r2SCAN with spin–orbit coupling predicts that hole-type charge carriers in C4H5LiO2 [C2/c, #15] has a maximum power factor divided by relaxation time at 600 K of 11 ×10¹⁰ W/(m K² s) and a maximum power factor divided by relaxation time at 900 K of 12 ×10¹⁰ W/(m K² s).

HSE06 predicts that N on O's site next to a vacancy of O in rhombohedral LaAlO3 [R-3c] (remark: N_O–v_O(+6) may not be converged; N_O–v_O(+5) may not be converged) has a (+5/+6) level relative to the valence band maximum of 0.48 eV and a (+5/+6) level's depth below the conduction band minimum of 4.98 eV.

r2SCAN gives Sr2Zn2O2TeSe [P3m1] a m* (hole polaron) of 1.2 m_0.

r2SCAN with spin–orbit coupling gives yttrium iron telluride (Y5Fe2Te2) [Cmcm, #63] a MCA constant of 0.16 MJ/m³ and a MCA energy of 0.12 meV per magnetic atom.

GW (G0W0@r2SCAN) gives SrLa3MgAlO8 [Amm2, #38] a calculated minimum direct band gap of 4.87 eV, a calculated SOC-corrected band gap of 4.75 eV and a calculated minimum direct band gap with spin-orbit coupling of 4.87 eV.

r2SCAN+rVV10 with HSE06 band edges predicts that the SrTa4O11(10-12) [P6322]/scandium nitride (100) [Fm-3m] heterointerface has a ΔE_v (film relative to the substrate) of -2.66 eV and a ΔE_c (film relative to the substrate) of 1.31 eV.

r2SCAN+U gives KV(HPO3)2 [Cmc21, #36] a one-dimensional r.m.s. amplitude of vibration of potassium atoms at 298 K of 0.139 angstrom, a one-dimensional r.m.s. amplitude of vibration of vanadium atoms at 298 K of 0.083 angstrom, a one-dimensional r.m.s. amplitude of vibration of hydrogen atoms at 298 K of 0.160 angstrom, a one-dimensional r.m.s. amplitude of vibration of phosphorus atoms at 298 K of 0.081 angstrom and a one-dimensional r.m.s. amplitude of vibration of oxygen atoms at 298 K of 0.120 angstrom.

r2SCAN with spin–orbit coupling predicts that sodium bismuth vanadium selenide (Na4Bi3VSe8) [R-3m, #166] has a local orbital moment on V with [0.12 0.23 1] as the spin quantisation axis of -0.013 μB and an orbital moment per V atom (M ∥ a) of -0.048 μB.

r2SCAN with spin–orbit coupling predicts that hP12-WB2 (remark: The undoped crystal's own electrons and holes change the coefficient by 10 μV/K or more up to 10²¹ per cm³ at 300 K, up to 10²¹ at 600 K and up to 10²¹ at 900 K, and the second set's often at heavier doping and lower temperature too. Those values, of which some even have their sign reversed, hang on the overlap, and on giving electrons and holes the same relaxation time. r2SCAN can close a real gap) has an undoped Seebeck coefficient at room temperature of -3 μV K⁻¹.

r2SCAN gives Hf2MnGa2 [C2/m] (remark: With all its spins parallel, the crystal lies 73 meV per spin above this order in r2SCAN, which is far more than in the model. So its spins don't follow the model, and none of these values can be relied on) a Θ_CW of 475 K.

HSE06 predicts that HgP2 [P63/mmc] has a calculated SOC-corrected band gap of 0.28 eV.

r2SCAN with HSE06 band edges gives manganese substituting for hafnium (Mn_Hf) in magnesium hafnium oxide (Mg2HfO4) [C2/m, #12] (remark: further charges may be stable) a no-phonon line energy for hole trapping by the defect in charge state -1 of 2.76 eV, a Franck–Condon shift for hole capture at charge -1 of 1.25 eV, an average phonon energy ⟨ħω⟩ for hole trapping at a defect of charge -1 of 56 meV, a lower-bound Huang-Rhys factor for capture of a hole by the defect with charge -1 of 22.3, a classical barrier for nonradiative hole capture in charge state -1 of 0.46 eV and a PL band maximum ħω_max for radiative capture of a VBM hole in charge state -1 of 1.51 eV.

GW (G0W0@r2SCAN) gives chalcopyrite CuBS2 a calculated band gap E_g of 2.88 eV. As measured, it has a band gap of 3.61 eV (powder, UV-Vis diffuse reflectance).

r2SCAN predicts that the Ca-Au-In compound CaAuIn [P63/mmc, #194] has a V_zz(Au) of 33.0 ×10²¹ V/m², a (V_xx − V_yy)/V_zz at the Au site of 0.00, a size of the Au NMR quadrupolar coupling C_Q of 437 MHz and a highest ν_NQR(Au) of 218 MHz.

r2SCAN predicts that Fe5Si3 on Si(111) has a γ_int of 1.09 J m⁻².

r2SCAN gives potassium mercury oxide (K2HgO2) [I4/mmm, #139] a V_zz(Hg) of -80.2 ×10²¹ V/m² and a (V_xx − V_yy)/V_zz at the Hg site of 0.00.

r2SCAN+U predicts that monoclinic Li2Mn(SO4)2 (300 K) has a κ_lat of 2.6 W/(m K), an isotopically pure lattice thermal conductivity of 2.6 W/(m K), a lattice thermal conductivity at a grain size of 100 nm of 2.2 W/(m K), a lattice thermal diffusivity α_L of 1.2 mm²/s and a heat-capacity-weighted anharmonic phonon linewidth as a percentage of frequency of 2.9.

r2SCAN with spin–orbit coupling predicts that ScTaFeRu [P4mm] has an orbital magnetic moment of scandium with spins along [110] of -0.004 μB and an orbital magnetic moment of tantalum with spins along [110] of -0.013 μB.

r2SCAN with spin–orbit coupling gives the Nb-Cr-Mn compound Nb3Cr2Mn7 [R-3m, #166] an orbital moment of Cr for c-axis magnetisation of -0.015 μB and an orbital moment per Cr atom (M ∥ a) of -0.015 μB.

r2SCAN with spin–orbit coupling predicts that scandium iron boride (Sc3Fe7B2) [R-3m, #166] has an orbital moment of B for c-axis magnetisation of -0.001 μB and an orbital moment per B atom (M ∥ a) of -0.002 μB.

r2SCAN with spin–orbit coupling gives tungsten molybdenum telluride (WMo2Te6) [P-6m2, #187] a hole-band spin splitting of 530 meV.

r2SCAN gives sodium protactinium neptunium nitride (Na3Pa2NpN6) [C2/m, #12] a highest spin moment in any atom-centred sphere of 1.91 μB.

r2SCAN with HSE06 band edges gives Zn on Ti's site in ZnTiF6 [R-3] (in the growth that favours it most) (remark: further charges may be stable) an energy of defect formation with the Fermi level at the gap centre of 1.38 eV.

r2SCAN with HSE06 band edges predicts that a vacant hydrogen site (Va_H) in RbZn2(HPO4)(PO4) [P-1, #2] has a number of unpaired spins in charge state +1 of 0.00, a number of unpaired spins in charge state 0 of 1 and a number of unpaired spins in charge state -1 of 0.00.